DFT results

Hafnium at the zinc position in zincblende zinc telluride (1 of 16 replaced) was studied in r2SCAN, where its net spin moment of the cell equals 2 μB and its largest spin moment on one atom equals 1.015 μB.
Within rVV10, a two-dimensional (2D) nanosheet of MoW3S4Te4 in #8 (2-layer slab) is found to have an ionization energy of 5.1 eV.
Pd2NiPtLa4 in #25 was studied in HSE06, where its transverse speed of sound in a polycrystal equals 1.542 km/s and its elastic Debye temperature equals 176.8 K.
Within PBEsol, SnAg2GeSi2P6 in #1 is found to have a formation energy of -0.1 eV per atom.
Au8Sb in I4/mmm was studied in r2SCAN+SOC, where its density of states within about 0.2 eV of the Fermi level equals 0.308 states/eV per atom.
Within r2SCAN, a neutral silicon interstitial in FeB-type hafnium monosilicide in #62 (silicon-rich, 32 atoms/cell) is found to have a formation energy of 4.8 eV.
Pd2RuFeSc4 in #123 was studied in r2SCAN, where its density of states within about 0.4 eV of the Fermi level equals 0.325 states/eV per atom and its energy of mixing from Sc2RuPd and Sc2FePd in the P4/mmm structure equals 5.550 meV/atom.
Within MACE-MPA-0 (machine-learned potential), InScLa2O6 in #14 is found to have a lowest optical phonon at the zone centre (negative if imaginary) of 81.69 cm⁻¹.
Within TASK, tin at the antimony position in ZnCaSbH in #160 (12.5% Sn doping) (remark: doubtful: the moment doesn't fit the electron count, so bands are partly filled on this k-mesh) is found to have a net spin moment of the cell of 0.563 μB and a largest spin moment on one atom of 0.109 μB.
Within HSE06, the Al5Cu4Rh(101) surface in #83 (slab thickness = 10.9 Å) is found to have a density of states within about 0.2 eV of the Fermi level of 0.253 states/eV per atom.
Within HSE06, lead at the yttrium position in scheelite-type yttrium orthovanadate (1 of 8 replaced) is found to have a theoretical widest gap near the Fermi level of 2.511 eV and a theoretical gap between filled and empty levels of 0.000 eV. Experiment gives undoped YVO4 (I41/amd) a band gap of 3.78 eV (optical absorption).
Strontium at the barium position in CuBa2N2 in #139 (1 of 10 replaced) was studied in HSE06, where its density of states within about 0.4 eV of the Fermi level equals 0.478 states/eV per atom.
Within HSE06, PdIrHf2 in #63 (remark: doubtful: it includes the strain energy of another functional's geometry) is found to have a formation energy of -1.0 eV per atom.
Within r2SCAN, MgCdY2As2O2 in #115 is found to have an electron effective mass of 1.19 electron masses.
Within HSE06@PBE, a (11-20)-oriented surface of LaLuO3 (lanthanum lutetium oxide) in #156 (slab thickness = 5.6 Å) is found to have a theoretical band gap of 4.0 eV. Measurements on bulk LaLuO3 (perovskite, Pnma) find an optical gap of 5.6 eV.
the Au2CuTe4(001) surface in #12 (slab thickness = 12.1 Å) was studied in AM05, where its surface energy equals 0.2 J/m².
Iron at the hafnium position in t-hafnium oxide (1 of 16 replaced) was studied in PBEsol, where its net spin moment of the cell equals 4 μB and its largest spin moment on one atom equals 2.986 μB.
the InBa2(100) surface in #62 (slab thickness = 7.8 Å) was studied in PET-OMat-S (machine-learned potential), where its surface energy equals 0.3 J/m².
A neutral N vacancy (site 2 of 3) in Sc6N5 in C2/m (33-atom cell, Sc-rich) was studied in HSE06 (remark: doubtful: it includes the strain energy of another functional's geometry), where its formation energy equals 0.4 eV.
BaMgAgGa in R3m was studied in PBEsol (remark: without LO-TO splitting), where its highest zone-center phonon equals 267 cm⁻¹.
NbSi in P213 was studied in WC, where its density of states within about 0.2 eV of the Fermi level equals 0.525 states/eV per atom.
Within HSE03, a neutral vacant palladium site (site 1 of 3) in Sn2CuPd5 in #55 (32 atoms per supercell) is found to have a density of states within about 0.4 eV of the Fermi level of 0.314 states/eV per atom.
Within PET-OMat-S (machine-learned potential), AgSrBa2 in #62 is found to have a formation energy of -0.1 eV per atom.
Cs2UO4 (cesium uranate) in #139 was studied in PBEsol, where its formation energy equals -2.7 eV per atom. In the lab, it shows a formation enthalpy of -461 kcal/mol, or -2.856 eV/atom (298 K).